With PBEsol, we obtain for RbYCdN$_2$ (P222, #16) ((100) in-plane biaxial strain of -2.4%) a lattice constant a of 5.917 Å, a lattice constant b of 5.973 Å, a lattice constant c of 6.520 Å, a density of 4.537 g/cm³, a mean distance to the nearest neighbour of 2.447 Å and a shortest distance from Cd to its first shell of neighbours of 2.358 Å. Calculations on AgHgO (P4/mmm, #123) with PBEsol yield a lowest optical phonon at the zone centre (negative if imaginary) of -64.26 cm⁻¹. Calculations on Sr$_3$CdFe$_2$O$_6$ (C2/m, #12) (+1.6% equibiaxial strain in (100), other strain components zero) with PW91 yield a largest spin moment on one atom of 3.187 μB, an energy relative to the unstrained cell of 5.854 meV/atom and a mean in-plane stress, positive in tension of 3.868 GPa. Calculations on Al$_2$PAs (R3m, #160) with PBE yield a static dielectric constant of 11. With MACE-MPA-0 (machine-learned potential), we obtain for Te$_2$MoO$_9$ (Cmmm, #65) (remark: without LO-TO splitting) a highest zone-center phonon frequency of 820 cm⁻¹. With GW (G0W0@PBE), we obtain for HfSnS4 (Pc) a calculated smallest direct gap of 1.066 eV. Calculations on ScInN$_2$ (R-3m, #166) with PBE yield a lowest optical phonon at the zone centre (negative if imaginary) of 97.30 cm⁻¹ and a mean electronic relative permittivity of 9.948. With SCAN, we obtain for NiAl$_7$ (P-6m2, #187) ((0001) in-plane biaxial strain of +0.75%) a density of states within about 0.2 eV of the Fermi level of 0.382 states/eV per atom. Calculations on orthorhombic PtSi (Pnma) (+1.2% shear strain between [100] and [001]) with PET-OMat-S (machine-learned potential) yield an energy relative to the unstrained cell of 0.653 meV/atom and a shear stress of 1.145 GPa. With PBE, we obtain for Al$_3$InN$_2$As$_2$ (P3m1, #156) (P3m1 configuration, 22% heteroatomic pairs) a calculated band gap of 0.0 eV. Calculations on In$_2$SiGeO$_7$ (Cm, #8) (at the lattice parameters of Y$_2$SiGeO$_7$) with HSEsol yield a calculated band gap of 3.4 eV. Calculations on Na$_2$AlBC$_2$ (P-6m2, #187) with PBEsol yield a volume of 12 Å³ per atom. Calculations on CuSnO$_3$ (R32, #155) with HSE06+D3(BJ) yield a largest spin moment on one atom of 0.652 μB. Measurements on TiPt3 (Pm-3m) find a volume of 14.80 Å³/atom (diffraction). Calculations on L12 TiPt$_3$ (Pm-3m, #221) with r2SCAN yield a volume of 15 Å³ per atom. With MACE-MPA-0 (machine-learned potential), we obtain for GeSi$_2$ (I-4m2, #119) ((001) in-plane biaxial strain of +0.5%) a lowest optical phonon at the zone centre (negative if imaginary) of 105.3 cm⁻¹. Calculations on HgAu$_2$N (P4/mmm, #123) with PBEsol yield a volume of 22 Å³ per atom.